Computed values

Crystal & Space group & Theory & Volume [Å³ per atom] & measured \\
\hline
RbNa$_2$TaO$_4$ & I$\bar{4}$2m & DFT (r2SCAN) & 17 & - \\
CaZn$_2$Sb$_2$ & P$\bar{3}$m1 & DFT (r2SCAN) & 25 & volume 25.50 Å³/atom (diffraction) \\
Y$_2$N & R$\bar{3}$m & DFT (r2SCAN) & 21 & - \\
Zr$_4$C$_2$O & C2/m & DFT (r2SCAN) & 15 & - \\
La$_9$In$_3$C$_2$ & P$\bar{3}$m1 & DFT (r2SCAN) & 30 & - \\
BaCd(CO$_3$)$_2$ & R$\bar{3}$ & DFT (r2SCAN) & 14 & - \\
KLaTa2O7 & Amm2 & DFT (r2SCAN) & 15 & - \\
In$_5$Bi$_3$ & I4/mcm & DFT (r2SCAN) & 29 & - \\
CaAl$_2$Se$_2$S$_2$ & R$\bar{3}$m & r2SCAN+rVV10 & 24 & - \\
LaMg$_5$Ir$_2$ & Immm & DFT (r2SCAN) & 21 & - \\
Ba$_8$V$_7$O$_{22}$ & R$\bar{3}$m & DFT (r2SCAN) & 15 & volume 14.90 Å³/atom (diffraction) \\
Cs$_2$Ag$_2$F$_5$ & Imma & r2SCAN+rVV10 & 19 & - \\
In2GeS & I-42d & r2SCAN+rVV10 & 27 & - \\
BiSb7Te12 & C2/m & r2SCAN+rVV10 & 33 & - \\
Pb$_2$Ti$_3$O$_8$ & C2/m & DFT (r2SCAN) & 14 & - \\
Ba$_3$SrMg$_2$Si$_4$O$_{14}$ & Cm & DFT (r2SCAN) & 15 & - \\